At the SevenNet-l3i5 (machine-learned potential) level, TiW3Co8 in P-4m2, #115 shows a volume of 12.1 Å³ per atom.

At the LC-ωPBE level, ZnMn2SnO6 in R3, #146 (spin-paired calculation) (remark: doubtful: it includes the strain energy of another functional's geometry) shows an energy relative to the ferromagnetic start of 2139 meV per Mn atom.

According to DFT-LDA, BaSCl in C2/m, #12 has a formation energy of -2.28 eV per atom.

According to hybrid DFT (HSE06), NbP in Pnma, #62 has a theoretical band gap of 0.00 eV. In the lab, NbP (non-centrosymmetric tetragonal, I41md) shows a band gap of 0 eV (metallic, no gap).

At the DFT-LDA level, L12 Pt3Ag (+0.5% [110] uniaxial strain) shows a mean Fermi velocity of 4.176 10⁵ m/s.

At the DFT (PBEsol) level, Mg4SiGe3P2As6 in P1, #1 shows a volume of 23.6 Å³ per atom.

According to TM, AgYTe2 in I-42d, #122 has an electron effective mass of 0.82 electron masses.

According to TM, CaPdPO6 in P312 (-3.6% biaxial strain in the (0001) plane) has a theoretical band gap of 0.00 eV.

At the GW (G0W0@r2SCAN) level, ZrS2O6 in P-3m1, #164 shows a theoretical band gap of 5.99 eV.

At the PET-OMat-S (machine-learned potential) level, Zr5TaSiC3 in P3m1, #156 (remark: without LO-TO splitting) shows a highest zone-center phonon of 580 cm⁻¹.

At the DFT (r2SCAN) level, V3Se in I-42m, #121 (+3% [001] uniaxial strain) shows a density of states within about 0.4 eV of the Fermi level of 0.844 states/eV per atom, an energy relative to the unstrained cell of 7.287 meV/atom and a uniaxial stress, positive in tension of 5.545 GPa.

According to DFT (r2SCAN), Cd3Sn2Se2Te3 in C2/m, #12 has a bulk modulus of 41 GPa.

According to GLLB-SC, InGaP2 in P3m1 (+1.5% biaxial strain in the (0001) plane) has an electron effective mass of 0.12 electron masses. Experimentally, InGaP2 (alloy, F-43m) has an electron mass of 0.092 m_e (film, optically detected cyclotron resonance).

At the DFT (r2SCAN) level, MgFe2Pd9 in I4/mmm, #139 (I4/mmm-ordered, unlike-pair fraction 56%) shows a magnetic moment of 0.76 μB per atom.

At the DFT (r2SCAN) level, AgCu2BiF8 in I-4, #82 shows a lattice constant a of 5.585 Å, a lattice constant c of 10.27 Å, a density of 6.181 g/cm³, a mean distance to the nearest neighbour of 1.984 Å, a shortest distance from Cu to its first shell of neighbours of 1.908 Å and a longest distance from Cu to its first shell of neighbours of 1.911 Å.

According to PET-MAD-S 1.6+D3(BJ) (machine-learned potential), C12H6N2O2S2 in P21/c (at 2 GPa) has a volume of 10.2 Å³ per atom. Measurements on C12H6N2O2S2 (P21/c) at ambient pressure find a volume of 11.47 Å³/atom (171 K, diffraction).

According to DFT (r2SCAN), Ir2Cu2Al3 in I4mm, #107 has a density of 10.74 g/cm³, a mean distance to the nearest neighbour of 2.531 Å, a lattice constant a of 2.991 Å, a lattice constant c of 20.47 Å and a mean distance from the Ir site to its 8 nearest neighbours of 2.592 Å.

At the r2SCAN+D3(BJ) level, C10H6Cl2CuI4N2 in P-1, #2 shows a largest spin moment on one atom of 0.577 μB.

At the r2SCAN+D4 level, C8H10N2O3 in Cc, #9 (P = 2 GPa) shows a theoretical smallest direct gap of 2.676 eV.

According to HSE06+D3(BJ), C4S6 in P2_1/c, #14 (P = 1.5 GPa) has a theoretical band gap of 2.01 eV.

At the HSE06+BSE level, TeO2 in C2/c, #15 (+3% [100]/[010] shear strain) shows an energy of the lowest bright exciton of 4.157 eV and a refractive index at 589 nm with excitons of 2.235. Measurements on unstrained TeO2 (paratellurite, P41212) find a refractive index of 2.41 (single crystal).

At the v2-sregTM level, Pt2FeSi in Fmmm, #69 shows a magnetic moment of 0.66 μB per atom.

At the DFT (r2SCAN) level, Ca2CoPt3 in C2/m shows a formation energy of -0.82 eV per atom.

According to DFT (r2SCAN), NaFeP in P4/nmm, #129 (P = 1.5 GPa) has a lattice constant a of 3.754 Å, a lattice constant c of 6.538 Å, a density of 3.959 g/cm³ and a mean distance to the nearest neighbour of 2.431 Å.

According to vdW-DF, Sr4AgCu3 in Pmm2, #25 has a density of states within about 0.2 eV of the Fermi level of 0.546 states/eV per atom.

According to OFR2, YSc2InN in P4/mmm (+1.5% biaxial strain in the (100) plane) has a density of states within about 0.2 eV of the Fermi level of 0.495 states/eV per atom, an energy relative to the unstrained cell of 5.428 meV/atom and a mean in-plane stress, positive in tension of 3.184 GPa.

At the SOGGA level, TiCo2Ge in P4/mmm (remark: doubtful: it includes the strain energy of another functional's geometry) shows an energy relative to the Fm-3m order of 173.9 meV/atom.

According to MACE-MPA-0 (machine-learned potential), TiZnSn in P6_3/mmc, #194 has a formation energy of -0.10 eV per atom.

According to DFT (PBEsol), CsPdO6I in P312, #149 (remark: without LO-TO splitting) has a highest zone-center phonon of 648 cm⁻¹.

According to PBEsol+SOC, Ni3Cu5 in P4mm, #99 has a density of states within about 0.2 eV of the Fermi level of 0.921 states/eV per atom.

At the DFT (PBEsol) level, Cs3H2F in I4/mmm, #139 shows a Poisson's ratio (Hill average) of 0.246, a longitudinal speed of sound in a polycrystal of 2.518 km/s, a transverse speed of sound in a polycrystal of 1.462 km/s and an elastic Debye temperature of 157.6 K.

According to SevenNet-l3i5 (machine-learned potential), Hf5In2Sn in I4/mmm, #139 has a bulk modulus of 97 GPa.